{"formula": "Mg2Zn6SeSTe6", "sg": "No. 8", "xc": "WC", "computed minimum direct band gap [eV]": 1.349}
{"formula": "HgZn3S2Se2", "sg": "No. 160", "case": "(0001) biaxial strain, ε = +2%", "xc": "r²SCAN", "computed minimum direct band gap [eV]": 0.643}
{"formula": "CaSbO3", "sg": "R-3", "case": "on the lattice of CaBiO3", "xc": "PBEsol+D3(BJ)", "computed minimum direct band gap [eV]": 1.867}
{"formula": "SrGe5Te6", "sg": "C2/m", "case": "on the lattice of SrSn5Te6", "xc": "HSE", "computed minimum direct band gap [eV]": 1.193}
{"formula": "FrAg2CuS2", "sg": "No. 12", "xc": "HSE", "computed minimum direct band gap [eV]": 3.221, "modulus of rigidity (Hill average) [GPa]": 5.43, "VRH Young's modulus [GPa]": 14.26, "Poisson's ratio from the Hill-averaged bulk and shear moduli": 0.312, "longitudinal acoustic velocity (polycrystalline average) [km s⁻¹]": 2.054, "transverse elastic wave velocity in the polycrystal [km s⁻¹]": 1.072}
{"formula": "BaInAlO4", "sg": "No. 107", "xc": "vdW-DF-cx", "computed minimum direct band gap [eV]": 1.168}
{"formula": "ordered Hf0.75Ti0.25O2", "sg": "No. 65", "case": "keeping the Hf3ZrO8 lattice", "xc": "HSE", "computed minimum direct band gap [eV]": 3.139}
{"formula": "Sc2O2Se", "sg": "No. 164", "case": "keeping the Tm2O2Se lattice", "xc": "HSEsol", "computed minimum direct band gap [eV]": 2.449}
{"formula": "Sr2CuGaO3S", "sg": "No. 129", "case": "+5.4% shear deformation between [001] and [110]", "xc": "r²SCANh", "computed minimum direct band gap [eV]": 1.885, "observed": "unstrained Sr2CuGaO3S (P4/nmm): band gap 2.43 eV (powder, diffuse reflectance)"}
{"formula": "TlSe-type indium monotelluride", "xc": "HSE", "computed minimum direct band gap [eV]": 0.378, "median optical transition energy [eV]": 3.382, "observed": "band gap 0.4 eV (tetragonal TlSe-type, 77 K, scanning tunnelling spectroscopy)"}
{"formula": "Hf2ZrSnS8", "sg": "No. 1", "xc": "SCAN", "computed minimum direct band gap [eV]": 1.119}
{"formula": "ordered Zr0.5Ti0.5O2", "sg": "No. 119", "xc": "DD-PBE0", "computed minimum direct band gap [eV]": 4.160, "observed": "Zr0.5Ti0.5O2 (alloy, Pbcn): band gap 3.65 eV (diffuse reflectance at room temperature)"}
{"formula": "ordered CdSe0.125Te0.875", "sg": "No. 42", "xc": "CAM-B3LYP", "computed minimum direct band gap [eV]": 3.781}
{"formula": "MgC2 (magnesium acetylide)", "sg": "No. 136", "case": "(110) biaxial strain, ε = +1.5%", "xc": "r²SCAN50", "computed minimum direct band gap [eV]": 6.669}
{"formula": "Ca2PbO4 (calcium plumbate)", "sg": "No. 139", "case": "keeping the Ca2ZrO4 lattice", "xc": "HSE", "computed minimum direct band gap [eV]": 3.617, "harmonic average of the effective mass of holes over crystal directions [m_e]": 0.535}
{"formula": "CdCN2 (cadmium cyanamide)", "sg": "No. 166", "case": "(0001) biaxial strain, ε = -2.4%", "xc": "vdW-DF3-opt1", "computed minimum direct band gap [eV]": 2.392}
{"formula": "PtSeO4", "sg": "No. 63", "case": "keeping the NiSeO4 lattice", "xc": "GW (G0W0 from r²SCAN)", "computed minimum direct band gap [eV]": 1.686}
{"formula": "Cu2HgSiS4", "sg": "No. 121", "xc": "DD-r²SCANH", "computed minimum direct band gap [eV]": 1.358, "median optical transition energy [eV]": 5.587}
{"formula": "Be2Zn2STe3", "sg": "No. 25", "case": "at p = 2 GPa", "xc": "B1WC", "computed minimum direct band gap [eV]": 2.346, "median optical transition energy [eV]": 6.032}
{"formula": "2H-copper gallium oxide", "sg": "No. 194", "xc": "r²SCAN0", "computed minimum direct band gap [eV]": 4.839, "observed": "CuGaO2 (Pna21): optical gap 1.47 eV (at an unstated temperature, by diffuse reflectance, on a powder)"}
{"formula": "Na4Li4HfTiO8", "sg": "P-1", "xc": "HSE", "computed minimum direct band gap [eV]": 4.511}
{"formula": "InGa2BAs4", "sg": "No. 115", "xc": "N12-SX", "computed minimum direct band gap [eV]": 1.033}
{"formula": "CsSrH3", "sg": "No. 221", "case": "under uniaxial strain of +2% in the [001] direction", "xc": "GW (G0W0 from PBE)", "computed minimum direct band gap [eV]": 4.888}
{"formula": "ordered BiSe1.75S0.25", "sg": "No. 8", "case": "-2.4% strain along the [010] axis, no transverse cell relaxation", "xc": "HSE06+D3(BJ)", "computed minimum direct band gap [eV]": 1.321}
{"formula": "LuTaSe4", "sg": "No. 13", "case": "at p = 1 GPa", "xc": "WC", "computed minimum direct band gap [eV]": 0.516}
{"formula": "chalcopyrite silver aluminum sulfide", "sg": "No. 122", "case": "+1.5% shear deformation between [110] and [001]", "xc": "PBEsol+D3(BJ)", "computed minimum direct band gap [eV]": 1.832, "observed": "unstrained AgAlS2 (I-42d): band gap 3.13 eV (single crystal, room-temperature gap)"}
{"formula": "Ag2HfS2Se", "sg": "No. 12", "case": "under uniaxial strain of -2% in the [010] direction", "xc": "HSE", "computed minimum direct band gap [eV]": 2.082, "total energy per atom referenced to zero strain [meV/atom]": 1.990, "σ_uniaxial (tensile > 0) [GPa]": -1.346}
{"formula": "Y2SeO6", "sg": "No. 121", "case": "(110) biaxial strain, ε = -2%", "xc": "rMGGAC", "computed minimum direct band gap [eV]": 4.730}
{"formula": "BI3", "sg": "P63/m", "case": "at 8 GPa", "xc": "HSE06+D3", "computed minimum direct band gap [eV]": 2.591, "modulus of rigidity (Hill average) [GPa]": 23.11, "VRH Young's modulus [GPa]": 58.84, "elastic constant C11 [GPa]": 88.62, "elastic constant C12 [GPa]": 24.90, "elastic constant C13 [GPa]": 24.53}
{"formula": "ordered Mg0.5Zn0.5S", "sg": "No. 26", "case": "under uniaxial strain of -3.6% in the [010] direction", "xc": "HSE", "computed minimum direct band gap [eV]": 3.724, "harmonic average of the effective mass of holes over crystal directions [m_e]": 0.640, "total energy per atom referenced to zero strain [meV/atom]": 6.397, "σ_uniaxial (tensile > 0) [GPa]": -2.564}
{"formula": "ordered Cd0.5Hg0.5S", "sg": "No. 33", "case": "(001) biaxial strain, ε = -1.5%", "xc": "r²SCAN", "computed minimum direct band gap [eV]": 0.690}
{"formula": "CaMgS2", "sg": "No. 59", "xc": "r²SCAN", "computed minimum direct band gap [eV]": 2.428}